First-principles data

formula  space group  case  experiment  method  remark  formation energy from the elements [eV per atom]
C15 NbCo2  -  -  formation enthalpy = -13.7 kcal/mol (298 K)  SCAN  doubtful: it includes the strain energy of another functional's geometry  -0.04
NbAgIrCu  Pmmm  -  -  RPA@r2SCAN  -  0.11
SrMg2Au  Cmcm  -  -  PET-MAD-S 1.6 (machine-learned potential)  -  -0.51
Cu3Ni3Li2  R-3m  2 + 2 superlattice  -  DFT-PBEsol  -  0.03
LaSO  Cmce  -  -  LAK  doubtful: it includes the strain energy of another functional's geometry  -3.00
CoNiInBi  Pmn2_1  -  -  LAK  doubtful: it includes the strain energy of another functional's geometry  0.39
MoNi  Pmma  -  -  DFT-r2SCAN  -  0.01
Gd2Ni2SnGe  P-6m2  1 + 1 superlattice  -  DFT-r2SCAN  doubtful: it includes the strain energy of another functional's geometry  -0.63
Au4TiCu  Amm2  1 + 1 superlattice  -  DFT-r2SCAN  doubtful: it includes the strain energy of another functional's geometry  -0.16
Zr4CuZnGa2  R-3m  -  -  DFT-r2SCAN  -  -0.40
lautite (CuAsS)  -  -  formation enthalpy = -64.3 kJ/mol (at 298 K, by electromotive force measurements)  AM05  doubtful: it includes the strain energy of another functional's geometry  -0.09
Zn2GaAl  C2/m  -  -  optB88-vdW  doubtful: it includes the strain energy of another functional's geometry  0.06
FeNiPd3Au  Pmmm  1 + 1 superlattice  -  PET-OMat-S (machine-learned potential)  -  -0.06
TaNb2WGa2  P4mm  1 + 1 superlattice  -  DFT-r2SCAN  -  -0.14
ZrS2  Fm-3m  -  ZrS2 (hexagonal, P-3m1): formation enthalpy = -577.4 kJ/mol (298 K)  MS-PBEl  -  -1.27
Al2Si2SbP  Pc  2 + 2 superlattice  -  PET-MAD-S 1.6 (machine-learned potential)  -  -0.22
Ti3SnN  Cmcm  -  -  OFR2  doubtful: it includes the strain energy of another functional's geometry  -1.09
BaAuP  I-4m2  -  -  optPBE-vdW  doubtful: it includes the strain energy of another functional's geometry  -0.90
TaN  P6_3/mmc  -  TaN (hexagonal): formation enthalpy = -1.3 eV/atom (298 K)  r2SCAN+rVV10  doubtful: it includes the strain energy of another functional's geometry  -1.34
Ag4Si2TeSSe4  Cm  1 + 1 superlattice  -  DFT-PBEsol  -  -0.20
SrCaMgPAs  Cmc2_1  -  -  MACE-MPA-0 (machine-learned potential)  -  -1.08
W3Ge  Pm-3n  -  -  DFT (LDA)  doubtful: it includes the strain energy of another functional's geometry  0.11
AgAuIn4  P-6m2  3 + 3 superlattice  -  PET-OMAD-S (machine-learned potential)  -  -0.03
Ti8VMo  P4/m  1 + 1 superlattice  -  PET-MAD-S 1.6 (machine-learned potential)  -  0.02
Fe3Co3Pt2  Pmm2  1 + 1 superlattice  -  PET-OMat-S (machine-learned potential)  -  -0.09
Sc3Cu2  P-3m1  -  -  r2SCAN+SOC  -  -0.12
Ti2AgAu  Pmm2  1 + 1 superlattice  -  DFT-r2SCAN  -  -0.23
Ti4CO2N  P4/mmm  2 + 2 superlattice  -  DFT-r2SCAN  -  -2.09
Mg4Y6AlZn  P2/m  1 + 1 superlattice  -  WC  doubtful: it includes the strain energy of another functional's geometry  -0.19
Ca4AgAuO6  C2/m  1 + 1 superlattice  -  DFT-PBEsol  -  -2.07
PdPt2NiSiGe  P3m1  4 + 4 superlattice  -  DFT-r2SCAN  -  -0.48
V2Cr2GaSnC2  P-3m1  2 + 2 superlattice  -  PET-OMat-S (machine-learned potential)  -  -0.25